DFT results

rhombohedral hafnium tin sulfide (HfSn₃S₈) (R3m) by r²SCAN -> unit cell dimension a 14.77 Å, c lattice constant 18.04 Å
Co2Cu (I4/mmm) by PET-OMat-S (machine-learned potential) -> lowest optical-branch frequency at the BZ center (negative for an imaginary mode) 163.8 cm^-1
monoclinic yttrium chloride (YCl₃) (C2/m), 2D slab, 2 layers by r²SCAN+D3(BJ) -> cleavage energy 0.16 J m-2
alpha-GeSe (Pnma), sheet, 4 layers by rev-vdW-DF2 (remark: doubtful) -> cleavage energy 0.44 J m-2
orthorhombic Ge₂SiC (Pmm2), phosphorus at the carbon position (P(C)), 6.25% P by r²SCAN (remark: doubtful: the cells may differ in a second way, such as a distortion that only some of them made, so their differences needn't come from the stated change) -> electronic DOS in a window of about ±0.4 eV centered on the Fermi energy 0.094 states/eV per atom
hexagonal Cr₂CO(112̄0) (P6̄m2), 5.4 Å film by AM05 (remark: doubtful) -> electronic DOS in a window of about ±0.2 eV centered on the Fermi energy 0.790 states/eV per atom
trigonal lanthanum yttrium oxide (LaYO₃) (P3m1), (112̄0)-oriented surface, 3.8 Å film by GGA-PBEsol -> ionization potential (IP) 4.43 eV
triclinic Zn₄SnGeSi₂N₈ (P1) by GGA-PBE -> excess enthalpy over a mechanical mixture of Pc Zn₂GeSiN₄ and Pc Zn₂SnSiN₄ 9.094 meV atom⁻¹
hexagonal tantalum niobium nitride (TaNb₅N₆) (P6̄2m) by MACE-MPA-0 (machine-learned potential) -> elastic stiffness constant C44 134.8 GPa, polycrystalline Poisson's ratio ν (Hill average) 0.311, isotropic aggregate VP 8.332 km/s, shear sound speed (polycrystalline) 4.367 km/s, ΘD (elastic) 655.5 K
δ-MoN (P63mc), Cl substituting for N (site 2 of 2), 1 in 16 by GGA-PBEsol -> electronic DOS in a window of about ±0.4 eV centered on the Fermi energy 0.435 states/eV per atom
rutile MnF2 (P42/mnm), Bi substituting for Mn, 1 in 8 by r²SCAN (remark: doubtful: the run may have ended in a false, metastable or unconverged electronic or spin state) -> total magnetic moment per cell 4 μ_B
monoclinic intermetallic Hf₂Ti₂AuZn (Cm) by PET-OMat-S (machine-learned potential) -> arithmetic mean of the Voigt and Reuss shear moduli 51.63 GPa, E_VRH 134.6 GPa, max. Γ phonon freq. (computed cell) 252.5 cm^-1, excess enthalpy over a mechanical mixture of C2/m Hf₄AuZn and C2/m Ti₄AuZn 13.31 meV atom⁻¹
rhombohedral lead tin oxide (PbSnO₃) (R3c), neutral antisite lead on the tin sublattice (Pb(Sn)), 30-atom cell by HSE06@PBE -> calculated largest energy gap near the Fermi level 2.257 eV, calculated highest occupied to lowest unoccupied eigenvalue gap 2.257 eV; vs measured: undoped PbSnO3 (Fd-3m): band gap = 2.8 eV (powder, UV-vis diffuse reflectance)
orthorhombic tantalum niobium carbide (Ta₂NbC₃) (Immm), (001)-oriented surface, 4.8 Å film by GGA-PBE -> electron work function 4.21 eV
PbI2 (Cmce), sheet, 2 layers by HSE06@PBE -> calculated band-gap energy 3.07 eV; vs measured: PbI2 (R-3m): band gap = 2.8 eV (film, 2 layers, scanning tunnelling spectroscopy)
hexagonal Tl₃Cl₂I(112̄0) (P6̄m2), 6.9 Å film by LDA -> calculated band-gap energy 2.28 eV
tetragonal potassium platinum hydride (K₂PtH₄) (I4/mmm) by RPBE (remark: doubtful: it includes the strain energy of another functional's geometry) -> formation energy from the elements -0.36 eV per atom
C (Ia-3), Al substituting for C, 1 in 32 by HSE -> calculated largest energy gap near the Fermi level 1.881 eV, calculated highest occupied to lowest unoccupied eigenvalue gap 0.761 eV, total magnetic moment per cell 1 μ_B, highest spin moment of any atom 0.260 μ_B; vs measured: undoped C (diamond, Fd-3m): band gap = 5.4 eV (300 K)
tetragonal AlB₂N₃ (I4̄m2) by GGA-PBEsol -> unit cell dimension a 2.707 Å, c lattice constant 11.92 Å, ρ_calc 3.446 g/cm3, mean distance to the closest neighbouring atom 1.645 Å, minimum atomic pair distance r_min 1.607 Å
Sn2TiSiO8 (Immm) by SevenNet-l3i5 (machine-learned potential) -> formation energy from the elements -2.14 eV per atom
ScInN2 (Cm) by vdW-DF-cx -> direction-averaged hole mass mh (harmonic mean) 0.695 m0
SiO₂, (001) thin film, about 7 Å thick, with S for the outermost O by GGA-PBE -> E_vac − E_CBM 4.19 eV
rhombohedral TiOF(0001) (R3̄m), 11.5 Å film by GGA-PBEsol -> surface energy γ 0.24 J m-2
rhombohedral LuTlPI (R3m) by rev-vdW-DF2 -> unit cell dimension a 4.064 Å, c lattice constant 25.56 Å, ρ_calc 7.321 g/cm3, mean distance to the closest neighbouring atom 2.871 Å, average layer spacing d_avg 8.521 Å